Computed values

niobium(V) oxide (space group Pbam) | DFT (LDA) | V/N 16.2 A^3/atom; vs experimental value: Nb2O5 (C2/c): volume 11.91 Å³/atom (diffraction)
HfReS2Te2 (space group Imm2) | PET-MAD-S 1.6 (machine-learned potential) | V/N 24.6 A^3/atom